Simulation summary

According to GGA-PBEsol, KAgTl2O2 (Cm) (in the KNaTl2O2 lattice) (remark: doubtful) has a static dielectric constant of 17.
At the r2SCAN meta-GGA level, MnIrPtAu (Pmmm) (in the TiIrPtAu lattice) shows a lowest optical phonon at the zone centre (negative if imaginary) of 82.19 cm⁻¹.
At the r2SCAN meta-GGA level, Zn2P2O7 (C2/c) shows a mean distance from the P site to its 4 nearest neighbours of 1.540 Å.
According to DD-PBE0, ZnAl4P4S (R3m) has a theoretical band gap of 2.4 eV.
At the r2SCAN meta-GGA level, CaIrGaSi (R3m) shows a resistivity times mean free path, ρλ (in the basal plane) of 10.64 10⁻¹⁶ Ω m² and a resistivity times mean free path, ρλ (along c) of 16.10 10⁻¹⁶ Ω m².
According to PET-OMAD-S (machine-learned potential), TiSi3C4 (P3m1) (remark: without LO-TO splitting) has a highest zone-center phonon frequency of 855 cm⁻¹.
Experiment gives unstrained InSe (R3m) a thermal conductivity of 0.76 W/(m K) (along c, 295 K, time-domain thermoreflectance). Experiment gives unstrained InSe (γ, R3m) a thermal conductivity of 8.5 W/(m K) (in the basal plane) and a thermal conductivity of 0.76 W/(m K) (along c). According to PET-OMat-S+D3(BJ) (machine-learned potential), gamma-indium(II) selenide ((0001) biaxial strain, ε = -3%) has a mean lattice thermal conductivity at 300 K of 7.656 W/(m K), a lattice thermal conductivity across the c axis at 300 K of 10.69 W/(m K), a lattice thermal conductivity along the c axis at 300 K of 1.579 W/(m K) and a mean lattice thermal conductivity at 300 K with a single isotope of each element of 7.821 W/(m K).
According to PET-OMat-S (machine-learned potential), CaPd3B (P4mm) (+4.5% shear deformation between [001] and [110]) has an energy relative to the unstrained cell of 0.350 meV/atom and a shear stress of 0.166 GPa.
At the r2SCAN meta-GGA level, NaTaN2 (R-3m) (at 10 GPa) shows a volume of 11 Å³ per atom.
According to DD-r2SCANH, GaPOS3 (P1) (+2.4% uniaxial deformation along [001]) has a theoretical smallest direct gap of 5.076 eV.
According to r2SCAN+rVV10, TiMo3Se2Te6 (P3m1) (+2% uniaxial deformation along [1-100]) has a mean transverse strain of -0.444 %.
According to PET-OMat-S (machine-learned potential), ordered Sc0.25In0.25Al0.5N (C2/m) has a volume of 10 Å³ per atom.
At the GGA-PBEsol level, CuHf3N4 (Pm-3m) shows a bulk modulus of 276 GPa.
According to r2SCAN meta-GGA, BeCu2Cl4 (I-42m) (8 GPa) has a volume of 17 Å³ per atom.
At the GGA-PBEsol level, MgSnPSb (I2_12_12_1) shows a mean electron effective mass of 0.07 electron masses.
According to PET-OMAD-S (machine-learned potential), ordered W1.5Mo1.5Al (R32) has a shear modulus (Hill average) of 131.4 GPa, a Young's modulus (Hill average) of 332.9 GPa, an elastic constant C11 of 404.7 GPa, an elastic constant C12 of 144.2 GPa, an elastic constant C13 of 162.9 GPa and an elastic constant C33 of 385.9 GPa.
At the GGA-PBEsol level, KCuC2 (C2/m) (remark: doubtful: it relaxed to a cell whose proportions differ from the given one's by over 8%) shows a static dielectric constant of 7.
At the r2SCAN meta-GGA level, VNbW2C2 (Pm) shows a volume of 12 Å³ per atom.
According to r2SCAN meta-GGA, PbZn3Se2Te2 (Amm2) has a volume of 28 Å³ per atom.
At the SevenNet-l3i5 (machine-learned potential) level, TmSc2O4I (P4/mmm) shows a formation energy of -3.1 eV per atom.
According to GGA-PBEsol, ordered AlP0.5Sb0.5 (R3m) ((10-10) biaxial strain, ε = -1.5%) has a lowest optical phonon at the zone centre (negative if imaginary) of 62.98 cm⁻¹, a mean lattice thermal conductivity at 300 K of 28.46 W/(m K), a lattice thermal conductivity across the c axis at 300 K of 31.08 W/(m K), a lattice thermal conductivity along the c axis at 300 K of 23.20 W/(m K) and a mean lattice thermal conductivity at 300 K with a single isotope of each element of 28.90 W/(m K).
According to WC, BaGeAs (P-6m2) (remark: doubtful) has a density of states within about 0.2 eV of the Fermi level of 0.451 states/eV per atom and a mean Fermi velocity of 6.191 10⁵ m/s.
At the r2SCAN meta-GGA level, CaPdRuSiGe (C2221) shows a theoretical band gap of 0.0 eV.
According to GGA-PBEsol, TmLa2O4I (P4/mmm) has a spin polarisation near the Fermi level of -99.99 % and a largest spin moment on one atom of 1.807 μB.
At the HSE06 hybrid DFT level, cesium dichloroiodate (P6_3/mmc) shows a theoretical smallest direct gap of 3.604 eV.
According to OFR2, Pb2HgS2Se (P-3m1) has a volume of 25 Å³ per atom.
According to GGA-PBEsol, ordered Mo0.75W0.25O3 (P1) has a mean electronic relative permittivity of 6.039 and a long-wavelength refractive index (mean over directions) of 2.457.
According to BLYP, Ir2CdAl (P4/mmm) (in the Ir2ZnAl lattice) (remark: doubtful) has a mean Fermi velocity of 7.754 10⁵ m/s.
According to GGA-PBEsol, ScCu4In (F-43m) has a volume of 14 Å³ per atom.
According to HSE06 hybrid DFT, Rb2NaTa3O9 (P-3m1) has a volume of 13 Å³ per atom.
According to r2SCAN meta-GGA, In4As3Sb (R3m) (-0.5% biaxial strain in the (0001) plane) has a strain normal to the (0001) plane of 0.295 %.
At the r2SCAN meta-GGA level, SrC2N2Se2 (C2/c) (in the CaC2N2Se2 lattice) shows a lowest optical phonon at the zone centre (negative if imaginary) of 29.24 cm⁻¹, a mean electronic relative permittivity of 3.803 and a long-wavelength refractive index (mean over directions) of 1.950.